DFT-HSE06 gives Ca6SeS5 (C2/m) a lattice thermal conductivity in its best direction at 300 K by the Boltzmann equation in HSE06 of 10.00 W/(m K).
DFT-HSE06 gives kesterite Ag2ZnSnTe4 (temperature: 300) a lattice thermal conductivity in its best direction at 300 K by the Boltzmann equation in HSE06 of 1.88 W/(m K), a mean lattice thermal conductivity with one isotope of each element at 300 K by the Boltzmann equation in HSE06 of 1.87 W/(m K), a share of the heat-carrying phonons' scattering that is by four-phonon collisions at 300 K by the Boltzmann equation in HSE06 of 24.0 %, a free path beyond which half of the heat is carried at 300 K by the Boltzmann equation in HSE06 of 114.9 nm, a lattice thermal conductivity along a at 300 K by the Boltzmann equation in HSE06 of 1.88 W/(m K) and a lattice thermal conductivity along b at 300 K by the Boltzmann equation in HSE06 of 1.88 W/(m K).
DFT-HSE06 predicts that spinel MnFe2O4 (Fd-3m) (temperature: 300) (remark: without scattering by spins) has a lattice thermal conductivity in its best direction at 300 K by the Boltzmann equation in HSE06 of 14.86 W/(m K), a mean lattice thermal conductivity with one isotope of each element at 300 K by the Boltzmann equation in HSE06 of 14.88 W/(m K), a lattice thermal conductivity along a at 300 K by the Boltzmann equation in HSE06 of 14.86 W/(m K), a lattice thermal conductivity along b at 300 K by the Boltzmann equation in HSE06 of 14.86 W/(m K) and a lattice thermal conductivity along c at 300 K by the Boltzmann equation in HSE06 of 14.86 W/(m K).
DFT-HSE06 gives double perovskite Sr2CaWO6 (P2_1/c) a lattice thermal conductivity in its best direction at 300 K by the Boltzmann equation in HSE06 of 2.81 W/(m K).
DFT-HSE06 gives Al2Si2O7 (C2/c) a lattice thermal conductivity in its best direction at 300 K by the Boltzmann equation in HSE06 of 23.93 W/(m K).
DFT-HSE06 predicts that Li2Ga7 (R3m) (temperature: 300) (remark: k-mesh untested) has a lattice thermal conductivity in its best direction at 300 K by the Boltzmann equation in HSE06 of 1.42 W/(m K), a mean lattice thermal conductivity with one isotope of each element at 300 K by the Boltzmann equation in HSE06 of 1.41 W/(m K), a lattice thermal conductivity along a at 300 K by the Boltzmann equation in HSE06 of 1.40 W/(m K), a lattice thermal conductivity along b at 300 K by the Boltzmann equation in HSE06 of 1.40 W/(m K) and a lattice thermal conductivity along c at 300 K by the Boltzmann equation in HSE06 of 1.42 W/(m K).
DFT-HSE06 predicts that Cs2Mg3Te4 (Ibam) has a lattice thermal conductivity in its best direction at 300 K by the Boltzmann equation in HSE06 of 0.63 W/(m K) and a rise in the lattice thermal conductivity in HSE06 at 300 K with one isotope of each element of 2.02 %.
DFT-HSE06 predicts that BaTi(PO4)2 (C2/c) (temperature: 300) has a lattice thermal conductivity in its best direction at 300 K by the Boltzmann equation in HSE06 of 2.46 W/(m K), a mean lattice thermal conductivity with one isotope of each element at 300 K by the Boltzmann equation in HSE06 of 1.74 W/(m K), a share of the heat-carrying phonons' scattering that is by four-phonon collisions at 300 K by the Boltzmann equation in HSE06 of 17.3 %, a free path beyond which half of the heat is carried at 300 K by the Boltzmann equation in HSE06 of 2.2 nm, a lattice thermal conductivity along a at 300 K by the Boltzmann equation in HSE06 of 1.18 W/(m K) and a lattice thermal conductivity along b at 300 K by the Boltzmann equation in HSE06 of 2.46 W/(m K).
DFT-HSE06 gives FeB2 (Pnma) (temperature: 300) a lattice thermal conductivity in its best direction at 300 K by the Boltzmann equation in HSE06 of 57.29 W/(m K), a mean lattice thermal conductivity with one isotope of each element at 300 K by the Boltzmann equation in HSE06 of 57.90 W/(m K), a share of the heat-carrying phonons' scattering that is by four-phonon collisions at 300 K by the Boltzmann equation in HSE06 of 1.8 %, a free path beyond which half of the heat is carried at 300 K by the Boltzmann equation in HSE06 of 78.6 nm, a lattice thermal conductivity along a at 300 K by the Boltzmann equation in HSE06 of 55.05 W/(m K) and a lattice thermal conductivity along b at 300 K by the Boltzmann equation in HSE06 of 57.29 W/(m K).
DFT-HSE06 predicts that Sr3Ga3N5 (P-1) has a lattice thermal conductivity in its best direction at 300 K by the Boltzmann equation in HSE06 of 4.22 W/(m K).
DFT-HSE06 predicts that BeTe (F-43m) (temperature: 300) has a lattice thermal conductivity in its best direction at 300 K by the Boltzmann equation in HSE06 of 87.22 W/(m K), a mean lattice thermal conductivity with one isotope of each element at 300 K by the Boltzmann equation in HSE06 of 190.18 W/(m K), a share of the heat-carrying phonons' scattering that is by four-phonon collisions at 300 K by the Boltzmann equation in HSE06 of 10.3 %, a free path beyond which half of the heat is carried at 300 K by the Boltzmann equation in HSE06 of 186.7 nm, a lattice thermal conductivity along a at 300 K by the Boltzmann equation in HSE06 of 87.22 W/(m K) and a lattice thermal conductivity along b at 300 K by the Boltzmann equation in HSE06 of 87.22 W/(m K).
DFT-HSE06 predicts that Sr2GaTaO6 (I4/m) (temperature: 300) has a lattice thermal conductivity in its best direction at 300 K by the Boltzmann equation in HSE06 of 4.66 W/(m K), a mean lattice thermal conductivity with one isotope of each element at 300 K by the Boltzmann equation in HSE06 of 4.06 W/(m K), a share of the heat-carrying phonons' scattering that is by four-phonon collisions at 300 K by the Boltzmann equation in HSE06 of 15.5 %, a free path beyond which half of the heat is carried at 300 K by the Boltzmann equation in HSE06 of 2.9 nm, a lattice thermal conductivity along a at 300 K by the Boltzmann equation in HSE06 of 3.75 W/(m K) and a lattice thermal conductivity along b at 300 K by the Boltzmann equation in HSE06 of 3.75 W/(m K).
DFT-HSE06 gives RbCu2VS4 (Ama2) a lattice thermal conductivity in its best direction at 300 K by the Boltzmann equation in HSE06 of 0.76 W/(m K).
DFT-HSE06 gives zircon-type GdVO4 (temperature: 300) (remark: without scattering by spins) a lattice thermal conductivity in its best direction at 300 K by the Boltzmann equation in HSE06 of 8.92 W/(m K), a mean lattice thermal conductivity with one isotope of each element at 300 K by the Boltzmann equation in HSE06 of 7.72 W/(m K), a lattice thermal conductivity along a at 300 K by the Boltzmann equation in HSE06 of 7.07 W/(m K), a lattice thermal conductivity along b at 300 K by the Boltzmann equation in HSE06 of 7.07 W/(m K) and a lattice thermal conductivity along c at 300 K by the Boltzmann equation in HSE06 of 8.92 W/(m K). When GdVO4 (I41/amd) is measured, the thermal conductivity is 8.5 W/(m K) (in the basal plane, 295 K, quasi-one-dimensional flash method) and the thermal conductivity is 11.37 W/(m K) (zircon type, along c).
DFT-HSE06 gives LiNbO3-type MgSnO3 (temperature: 300) a lattice thermal conductivity in its best direction at 300 K by the Boltzmann equation in HSE06 of 19.30 W/(m K), a mean lattice thermal conductivity with one isotope of each element at 300 K by the Boltzmann equation in HSE06 of 17.34 W/(m K), a share of the heat-carrying phonons' scattering that is by four-phonon collisions at 300 K by the Boltzmann equation in HSE06 of 2.9 %, a free path beyond which half of the heat is carried at 300 K by the Boltzmann equation in HSE06 of 82.7 nm, a lattice thermal conductivity along a at 300 K by the Boltzmann equation in HSE06 of 15.71 W/(m K) and a lattice thermal conductivity along b at 300 K by the Boltzmann equation in HSE06 of 15.71 W/(m K). In experiments on MgSnO3 (phase not stated), the thermal conductivity is 0.0808 W/(cm K) (321.7 K, bulk density 5.18 g/cm3, water absorption 0.26%).
DFT-HSE06 predicts that CdHfO3 (R-3) (temperature: 300) has a lattice thermal conductivity in its best direction at 300 K by the Boltzmann equation in HSE06 of 6.63 W/(m K), a mean lattice thermal conductivity with one isotope of each element at 300 K by the Boltzmann equation in HSE06 of 6.13 W/(m K), a share of the heat-carrying phonons' scattering that is by four-phonon collisions at 300 K by the Boltzmann equation in HSE06 of 8.6 %, a free path beyond which half of the heat is carried at 300 K by the Boltzmann equation in HSE06 of 63.9 nm, a lattice thermal conductivity along a at 300 K by the Boltzmann equation in HSE06 of 6.63 W/(m K) and a lattice thermal conductivity along b at 300 K by the Boltzmann equation in HSE06 of 6.63 W/(m K).
DFT-HSE06 gives CaCu2O2 (Pnma) a lattice thermal conductivity in its best direction at 300 K by the Boltzmann equation in HSE06 of 3.70 W/(m K).
DFT-HSE06 gives zinc-blende BP (F-43m) a lattice thermal conductivity in its best direction at 300 K by the Boltzmann equation in HSE06 of 555.52 W/(m K) and a rise in the lattice thermal conductivity in HSE06 at 300 K with one isotope of each element of 13.19 %.
DFT-HSE06 predicts that AgCuCdGeSe4 (I-4) (temperature: 300) has a lattice thermal conductivity in its best direction at 300 K by the Boltzmann equation in HSE06 of 1.80 W/(m K), a mean lattice thermal conductivity with one isotope of each element at 300 K by the Boltzmann equation in HSE06 of 1.71 W/(m K), a share of the heat-carrying phonons' scattering that is by four-phonon collisions at 300 K by the Boltzmann equation in HSE06 of 21.4 %, a free path beyond which half of the heat is carried at 300 K by the Boltzmann equation in HSE06 of 74.3 nm, a lattice thermal conductivity along a at 300 K by the Boltzmann equation in HSE06 of 1.80 W/(m K) and a lattice thermal conductivity along b at 300 K by the Boltzmann equation in HSE06 of 1.80 W/(m K).
DFT-HSE06 predicts that MgZn2Te3 (Cc) has a lattice thermal conductivity in its best direction at 300 K by the Boltzmann equation in HSE06 of 12.79 W/(m K).
DFT-HSE06 gives Rb2Cu2SnTe4 (Fmm2) a lattice thermal conductivity in its best direction at 300 K by the Boltzmann equation in HSE06 of 0.89 W/(m K).
DFT-HSE06 gives Cu2CdSnTe2Se2 (Fmm2) (temperature: 300) a lattice thermal conductivity in its best direction at 300 K by the Boltzmann equation in HSE06 of 4.18 W/(m K), a mean lattice thermal conductivity with one isotope of each element at 300 K by the Boltzmann equation in HSE06 of 3.95 W/(m K), a share of the heat-carrying phonons' scattering that is by four-phonon collisions at 300 K by the Boltzmann equation in HSE06 of 16.1 %, a free path beyond which half of the heat is carried at 300 K by the Boltzmann equation in HSE06 of 141.4 nm, a lattice thermal conductivity along a at 300 K by the Boltzmann equation in HSE06 of 4.18 W/(m K) and a lattice thermal conductivity along b at 300 K by the Boltzmann equation in HSE06 of 3.98 W/(m K).
HSE06+D3 gives CrOF (Pmmn) (temperature: 300) (remark: without scattering by spins) a lattice thermal conductivity in its best direction at 300 K by the Boltzmann equation in HSE06 of 110.94 W/(m K), a mean lattice thermal conductivity with one isotope of each element at 300 K by the Boltzmann equation in HSE06 of 58.59 W/(m K), a lattice thermal conductivity along a at 300 K by the Boltzmann equation in HSE06 of 110.94 W/(m K), a lattice thermal conductivity along b at 300 K by the Boltzmann equation in HSE06 of 56.87 W/(m K) and a lattice thermal conductivity along c at 300 K by the Boltzmann equation in HSE06 of 6.16 W/(m K).
DFT-HSE06 gives HfWO4 (I41/amd) (temperature: 300) (remark: without scattering by spins) a lattice thermal conductivity in its best direction at 300 K by the Boltzmann equation in HSE06 of 16.40 W/(m K), a mean lattice thermal conductivity with one isotope of each element at 300 K by the Boltzmann equation in HSE06 of 16.28 W/(m K), a lattice thermal conductivity along a at 300 K by the Boltzmann equation in HSE06 of 16.40 W/(m K), a lattice thermal conductivity along b at 300 K by the Boltzmann equation in HSE06 of 16.40 W/(m K) and a lattice thermal conductivity along c at 300 K by the Boltzmann equation in HSE06 of 15.86 W/(m K).
DFT-HSE06 gives ordered In0.5Al0.5P (P-4m2) a lattice thermal conductivity in its best direction at 300 K by the Boltzmann equation in HSE06 of 44.04 W/(m K).
DFT-HSE06 gives AgCdGaTe3 (Cm) (temperature: 300) a lattice thermal conductivity in its best direction at 300 K by the Boltzmann equation in HSE06 of 2.40 W/(m K), a mean lattice thermal conductivity with one isotope of each element at 300 K by the Boltzmann equation in HSE06 of 2.26 W/(m K), a share of the heat-carrying phonons' scattering that is by four-phonon collisions at 300 K by the Boltzmann equation in HSE06 of 22.2 %, a free path beyond which half of the heat is carried at 300 K by the Boltzmann equation in HSE06 of 89.6 nm, a lattice thermal conductivity along a at 300 K by the Boltzmann equation in HSE06 of 2.22 W/(m K) and a lattice thermal conductivity along b at 300 K by the Boltzmann equation in HSE06 of 2.40 W/(m K).
DFT-HSE06 predicts that CuGeON (Pmc2_1) has a lattice thermal conductivity in its best direction at 300 K by the Boltzmann equation in HSE06 of 32.20 W/(m K) and a rise in the lattice thermal conductivity in HSE06 at 300 K with one isotope of each element of 4.8 %.
DFT-HSE06 predicts that AgIn3P2Te2 (P-4m2) (temperature: 300) has a lattice thermal conductivity in its best direction at 300 K by the Boltzmann equation in HSE06 of 3.64 W/(m K), a mean lattice thermal conductivity with one isotope of each element at 300 K by the Boltzmann equation in HSE06 of 2.98 W/(m K), a share of the heat-carrying phonons' scattering that is by four-phonon collisions at 300 K by the Boltzmann equation in HSE06 of 26.0 %, a free path beyond which half of the heat is carried at 300 K by the Boltzmann equation in HSE06 of 26.2 nm, a lattice thermal conductivity along a at 300 K by the Boltzmann equation in HSE06 of 3.64 W/(m K) and a lattice thermal conductivity along b at 300 K by the Boltzmann equation in HSE06 of 3.64 W/(m K).
DFT-HSE06 gives pseudowollastonite-type SrGeO3 (C2/c) a lattice thermal conductivity in its best direction at 300 K by the Boltzmann equation in HSE06 of 2.05 W/(m K).
DFT-HSE06 gives SrHf(BO3)2 (R-3) a lattice thermal conductivity in its best direction at 300 K by the Boltzmann equation in HSE06 of 5.65 W/(m K).
HSE06+D3 predicts that Au2SnF8 (P-1) (temperature: 300) has a lattice thermal conductivity in its best direction at 300 K by the Boltzmann equation in HSE06 of 1.91 W/(m K), a mean lattice thermal conductivity with one isotope of each element at 300 K by the Boltzmann equation in HSE06 of 1.41 W/(m K), a share of the heat-carrying phonons' scattering that is by four-phonon collisions at 300 K by the Boltzmann equation in HSE06 of 32.3 %, a free path beyond which half of the heat is carried at 300 K by the Boltzmann equation in HSE06 of 6.9 nm, a lattice thermal conductivity along a at 300 K by the Boltzmann equation in HSE06 of 1.74 W/(m K) and a lattice thermal conductivity along b at 300 K by the Boltzmann equation in HSE06 of 1.02 W/(m K).
DFT-HSE06 predicts that EuMnSbF (P4/nmm) (temperature: 300) (remark: without scattering by spins) has a lattice thermal conductivity in its best direction at 300 K by the Boltzmann equation in HSE06 of 3.24 W/(m K), a mean lattice thermal conductivity with one isotope of each element at 300 K by the Boltzmann equation in HSE06 of 2.87 W/(m K), a lattice thermal conductivity along a at 300 K by the Boltzmann equation in HSE06 of 3.24 W/(m K), a lattice thermal conductivity along b at 300 K by the Boltzmann equation in HSE06 of 3.24 W/(m K) and a lattice thermal conductivity along c at 300 K by the Boltzmann equation in HSE06 of 2.12 W/(m K).